SevenNet-l3i5 (machine-learned potential) predicts that TaZrMn4 in F-43m (lattice parameters set to HfZrMn4 values) (remark: without LO-TO splitting) has an ω_max(Γ) of 219 cm^-1. DFT (PBEsol) gives RbCdTlCl6 in P312 (lattice parameters set to CsCdTlCl6 values) (remark: without LO-TO splitting) an ω_max(Γ) of 236 cm^-1. HSE06 hybrid DFT gives TiTaGaC in P-3m1 (-1.5% isotropic strain within the (0001) plane) (remark: without LO-TO splitting) an ω_max(Γ) of 724 cm^-1. DFT (PBEsol) gives CdTl4P4S in R3m (remark: without LO-TO splitting) an ω_max(Γ) of 305 cm^-1. vdW-DF3-opt2 predicts that HfAuCd2 in F-43m (remark: without LO-TO splitting) has an ω_max(Γ) of 140 cm^-1. HSE06 hybrid DFT gives Sc2RuPt in P4/mmm (+1% biaxial strain in the (100) plane) (remark: without LO-TO splitting) an ω_max(Γ) of 341 cm^-1. GFN1-xTB (tight binding) predicts that zinc-blende InP in F-43m (+3.6% shear strain between [001] and [110]) (remark: without LO-TO splitting) has an ω_max(Γ) of 336 cm^-1. When unstrained InP (zinc blende (B3), F-43m) is measured, the highest zone-centre phonon is 306.9 cm⁻¹ (confocal micro-Raman). DFT (PBEsol) gives BaAs2InS4 in I222 (remark: without LO-TO splitting) an ω_max(Γ) of 281 cm^-1. DFT (PBEsol) gives B-Nb2O5 in C2/c (remark: without LO-TO splitting) an ω_max(Γ) of 922 cm^-1. In the lab, Nb2O5 (C2/c) shows a highest zone-centre phonon of 935 cm⁻¹ (B, 298 K). DFT (PBEsol) predicts that ordered Ta0.5Nb0.5PtZn4 in C2/m (remark: without LO-TO splitting) has an ω_max(Γ) of 241 cm^-1. PET-OMAD-S (machine-learned potential) predicts that CaV2Ga4 in I4/mmm (remark: without LO-TO splitting) has an ω_max(Γ) of 265 cm^-1. N12 predicts that Sr3Sc2O5Se in P4/mmm (remark: without LO-TO splitting) has an ω_max(Γ) of 739 cm^-1. DFT (PBEsol) predicts that HfPt5 in Cmmm (remark: without LO-TO splitting) has an ω_max(Γ) of 176 cm^-1. DFT (PBEsol) predicts that RbOsF6 in R-3 (lattice parameters set to KOsF6 values) (remark: without LO-TO splitting) has an ω_max(Γ) of 670 cm^-1. DFT (PBEsol) gives RbSi2N2I3 in Pmmn (remark: without LO-TO splitting) an ω_max(Γ) of 927 cm^-1. HSE12 gives CaBi2SnO6 in R3 (remark: without LO-TO splitting) an ω_max(Γ) of 649 cm^-1. rVV10 gives ZrWSe3Te in P3m1 (under 4 GPa) (remark: without LO-TO splitting) an ω_max(Γ) of 285 cm^-1. MACE-MPA-0 (machine-learned potential) gives NiB in Cmcm (ε = -4.5% along [010], all other strain components zero) (remark: without LO-TO splitting) an ω_max(Γ) of 783 cm^-1. SevenNet-0 (machine-learned potential) predicts that defect chalcopyrite MnGa2S4 (+1.5% isotropic strain within the (001) plane) (remark: without LO-TO splitting) has an ω_max(Γ) of 315 cm^-1. DFT (PBEsol) gives LaNi2In in R-3m (remark: without LO-TO splitting) an ω_max(Γ) of 220 cm^-1. DFT (PBEsol) gives Ti2TaCu3 in P2/m (remark: without LO-TO splitting) an ω_max(Γ) of 239 cm^-1. HSE06 hybrid DFT gives Heusler ScCu2In in Fm-3m (+1% biaxial strain in the (001) plane) (remark: without LO-TO splitting) an ω_max(Γ) of 234 cm^-1. HSE06 hybrid DFT gives La2BiSb in P4/mmm (remark: without LO-TO splitting) an ω_max(Γ) of 124 cm^-1. HSE06 hybrid DFT gives Ta2Ag in P4/nmm (remark: without LO-TO splitting) an ω_max(Γ) of 188 cm^-1.